First-principles data

Experiment gives Bi2Te3 (R-3m) at ambient pressure a volume of 33.87 Å³/atom (diffraction). According to r²SCAN, bismuth(III) telluride (space group R-3m, No. 166) (at a pressure of 1 GPa) has an atomic volume of 32.9 Å3/atom.
At the GGA-PBEsol level, Ba2TiSnO6 (space group Fm-3m, No. 225) shows a calculated minimum direct energy gap of 3.002 eV.
According to r²SCAN, BaGe7P12 (space group R-3, No. 148) (-2% (0001) biaxial strain) has a calculated minimum direct energy gap of 1.432 eV.
According to GGA-PBEsol, Co2Pt2Cu3 (space group C2/m, No. 12) (-0.75% (001) biaxial strain) has a maximum distance from Cu to its first-shell neighbors of 2.791 angstrom and a strain perpendicular to the (001) plane of 0.791 %.
At the rVV10 level, Nb2Re2S7Te (space group Pm, No. 6) (remark: doubtful: two programs disagree under rVV10) shows a me* of 1.58 m_e.
According to GGA-PBEsol, Zr6IrBiSb (space group P-62c, No. 190) has a formation energy from the elements of -0.64 eV atom⁻¹.
In the lab, MoP2 (orthorhombic Cmc21) at ambient pressure shows a band gap of 0 eV (metallic, no gap). According to HSE, molybdenum diphosphide (space group Cmc21, No. 36) (at a pressure of 12 GPa) has a calculated band gap Eg of 0.00 eV.
According to r2SCAN+D3(BJ), C2As2F12N2Te4 (space group P21/c) has a lattice constant a of 6.631 angstrom, a cell parameter along the b axis of 10.41 angstrom, a unit cell dimension c of 12.88 angstrom, a calculated density of 3.848 g cm⁻³, a mean nearest-neighbor separation of 1.803 angstrom and a lattice angle β of the conventional cell of 114.2 deg.
Experimentally, MoO3 (orthorhombic alpha-MoO3, Pnma) has a smallest direct gap of 3.2 eV (nanostructure, diffuse reflectance spectroscopy). According to HSE, MoO3-II (space group P21/m) (-3% uniaxial strain along [100]) has a calculated minimum direct energy gap of 3.478 eV.
According to GGA-PBEsol, Rb2AgCuTe2 (space group P-6m2, No. 187) (fixed K2AgCuTe2 cell) has a harmonic mean of the directional hole effective masses of 0.146 m_e, a polycrystalline shear modulus in the Voigt-Reuss-Hill approximation of 21.00 GPa, a Young's modulus (Voigt–Reuss–Hill average) of 53.26 GPa, an elastic tensor component C11 of 90.77 GPa and an elastic tensor component C12 of 41.48 GPa.
According to BLYP, TaNbO5 (space group Pm, No. 6) (at a pressure of 2.5 GPa) has an atomic volume of 14.3 Å3/atom.
At the r²SCAN level, Ca2Cu3PdGe2P2 (space group C2, No. 5) ((001) biaxial strain, ε∥ = +2.4%, ε⊥ = 0) shows a near-Fermi-level density of states (DOS, window half-width ≈ 0.2 eV) of 0.256 states/eV per atom, an elastic strain energy of 11.97 meV atom⁻¹ and a mean biaxial stress (tension positive) of 4.792 GPa.
According to r²SCAN, LiAg2PSe4 (space group I-4) has an atomic volume of 24.1 Å3/atom.
According to rVV10, C20H20S2 (space group P-1) (at 0.5 GPa) (remark: doubtful: it relaxed to a cell whose proportions differ from the given one's by over 8%) has a me* of 2.02 m_e.
At the GGA-PBEsol level, NaMgSb (space group P4/nmm, No. 129) (remark: doubtful) shows an orientationally averaged electronic relative permittivity εr,∞ of 9.444 and an orientationally averaged refractive index in the long-wavelength limit of 3.073.
According to r2SCAN+D3(BJ), C14H12N2Se4 (space group P-1, No. 2) (at a pressure of 2 GPa) has an atomic volume of 10.6 Å3/atom.